{"compound": "trigonal Mg3Sb2", "system": "pressurized to 1 GPa", "method": "HSE06@PBE", "calculated E_gap [eV]": 0.62, "observed": "Mg3Sb2 (α, P-3m1) at ambient pressure: band gap 0.82 eV (298 K)"}
{"compound": "zinc-blende CuCl", "space_group": "F-43m, no. 216", "method": "r²SCAN", "calculated E_gap [eV]": 0.95, "observed": "band gap 3.4 eV"}
{"compound": "half-Heusler HfNiSn", "space_group": "F-43m, no. 216", "system": "+3.6% biaxial (001) strain at constant perpendicular cell length", "method": "GW (G0W0@PBE)", "calculated E_gap [eV]": 0.76, "observed": "HfNiSn (half-Heusler, F-43m): band gap 0.22 eV (approximate, undoped)"}
{"compound": "CdTe", "system": "(110) in-plane biaxial strain of -0.5%", "method": "HSE06", "calculated E_gap [eV]": 1.32, "observed": "unstrained CdTe (F-43m): band gap 1.5 eV (bulk)"}